First-principles data

crystal & space group & theory & atomic volume [Å3/atom] & experimental value \\
\hline
ScInSeS & R3m, #160 & r2SCAN meta-GGA & 24.5 & - \\
Ce5CuSn3 & P63/mcm & r2SCAN meta-GGA & 29.2 & - \\
Sc-Cu-Ga compound ScCu₂Ga₂ & P4/nmm, #129 & r2SCAN meta-GGA & 15.6 & - \\
CaPd₂GeSi & I4mm, #107 & r2SCAN meta-GGA & 18.0 & - \\
CoCuSb2 & P-3m1 & r2SCAN meta-GGA & 17.8 & - \\
Mg-Rh-Sn compound Mg₇Rh₂Sn₂ & Immm, #71 & r2SCAN meta-GGA & 19.5 & - \\
Sr-Ni-Rh-Ga compound Sr₂NiRhGa₄ & Amm2, #38 & r2SCAN meta-GGA & 20.7 & - \\
potassium lanthanum cerium telluride K₂LaCeTe₄ & P2/m, #10 & r²SCAN+rVV10 & 38.0 & - \\
ordered Rb₀.₅Li₀.₅SbCl₄ & P-1, #2 & r²SCAN+rVV10 & 28.9 & - \\
hafnium titanium zinc nitride HfTi₂ZnN & P4/mmm, #123 & r2SCAN meta-GGA & 14.7 & - \\
C₂₀H₁₇NO₂ & P1, #1 & r²SCAN+rVV10 & 8.8 & - \\
CsH₄I₃ & C2/m, #12 & r²SCAN+rVV10 & 30.7 & - \\
Sc-In-Ga compound Sc₉In₂Ga & P4/mmm, #123 & r2SCAN meta-GGA & 22.5 & - \\
ScZrTi & Cmcm & r2SCAN meta-GGA & 21.9 & - \\
Mg3Hf2 & R-3m & r2SCAN meta-GGA & 22.7 & - \\
barium metasilicate & C2/c, #15 & r2SCAN meta-GGA & 17.1 & - \\
strontium copper tungstate & C2/m, #12 & r2SCAN meta-GGA & 12.5 & Sr2CuWO6 (I4/m): volume = 12.40 Å³/atom (diffraction) \\
Pd5Pt & P-6m2 & r2SCAN meta-GGA & 15.1 & - \\
BaSrCu₃CmO₇ & Pmm2, #25 & r²SCAN+U & 13.2 & - \\
Pd-Pt-Au compound Pd₄PtAu & P4/mmm, #123 & r2SCAN meta-GGA & 15.4 & - \\
MnOF & R-3m, #166 & r²SCAN+U & 10.2 & - \\
Y-Sc-Ag compound Y₃ScAg₂ & P4/mmm, #123 & r2SCAN meta-GGA & 25.9 & - \\
sodium lithium cobalt chloride Na₃Li₃CoCl₈ & R-3m, #166 & r²SCAN+U & 20.3 & - \\
strontium tantalum oxide Sr₂₀Ta₈O₃₉ & P1, #1 & r2SCAN meta-GGA & 15.0 & - \\